Computed values

Crystal	Space group	Case	Theory	Remark	Result	measured
Pb4TeSe3	-	two-dimensional crystal	PET-OMAD-S (machine-learned potential)	-	energy of formation -0.4 eV/atom	-
In2GaAs2Sb	Cm	neutral Ga_{Sb}, vs. pure elements, 30 atoms/cell	PET-OMat-S (machine-learned potential)	-	defect formation energy 1.3 eV	-
In2SeS	P3m1	sheet, 1 layer	optB88-vdW	-	computed smallest direct gap 1.592 eV	-
Si3CGe2	P3m1	-	LDA	-	density of states within about 0.2 eV of the Fermi level 0.140 states/eV per atom	-
AgInSe2	P4/nmm	(100) slab, 5.9 Å thick film	r2SCAN	doubtful: it includes the strain energy of another functional's geometry	surface energy 0.6 J/m2	-
WMoN2	P3m1	V substituting for W (site 2 of 3), 11.1% V	PBE	-	density of states within about 0.4 eV of the Fermi level 0.709 states/eV per atom	-
M'-YTaO4	P2/c	neutral V_{Y}, 24 atoms/cell	HSE06@PBE	-	computed widest gap near the Fermi level 3.409 eV; computed gap between filled and empty levels 0.993 eV; net spin moment of the cell 3 μB; largest spin moment on one atom 0.311 μB	YTaO4 (P2/c): optical gap 5.1 eV (at an unstated temperature, from absorption and luminescence, on a powder)
PdNiGeSi	Pmc21	(010) slab, 17.8 Å thick film	PET-OMat-S (machine-learned potential)	-	surface energy 1.3 J/m2	-
Fe4Co3Pd	Im-3m	neutral Co_{Pd}, vs. pure elements, 32 atoms/cell	optB86b-vdW	doubtful: it includes the strain energy of another functional's geometry	defect formation energy -1.3 eV	-
MnAl12	Im-3	(001) slab, 3.7 Å thick film	r2SCAN	-	work function 4.1 eV	-
Ti2GeSi3	C2	(100) surface, 4.2 Å film	RPBE	-	density of states within about 0.2 eV of the Fermi level 0.589 states/eV per atom	-
face-centered cubic Pd	-	-	PBEsol	-	density of states within about 0.2 eV of the Fermi level 2.261 states/eV per atom; mean Fermi velocity 2.778 10⁵ m/s	-
BeGeAsP	Pm	neutral Be_{Ge} (site 2 of 2), 32 atoms/cell	WC	-	density of states within about 0.4 eV of the Fermi level 0.183 states/eV per atom	-
BiTaS2Se2	Cm	two-dimensional crystal, 2-layer stack	PBE+D3(BJ)	-	cleavage energy 0.4 J/m2	-
WMo2C3	P-6m2	(11-20) slab, 5.8 Å thick film	PBE	-	density of states within about 0.2 eV of the Fermi level 0.547 states/eV per atom	-
Sc6GaAlC2	P4/mmm	neutral Ga_{i}, vs. pure elements, 30 atoms/cell	PBEsol	-	defect formation energy 1.4 eV	-